Q: What does HSE06 hybrid DFT give for PbHfO3 in R-3?
A: The average volume per atom is 20 Å^3/atom.
In experiments on PbHfO3 (Pbam), the volume is 13.97 Å³/atom (diffraction).

Task: estimate the r²SCAN+U result for TiV9O10 in C2/c.
Answer: average volume per atom 10 Å^3/atom

Q: What does HSE06+D3 give for ThS2 in P63/mmc?
A: The average volume per atom is 26 Å^3/atom.
Measurements on ThS2 (Pnma) find a volume of 22.25 Å³/atom (diffraction).

Task: estimate the r2SCAN meta-GGA result for Sr10(O2)(PO4)6 in P-6.
Answer: average volume per atom 14 Å^3/atom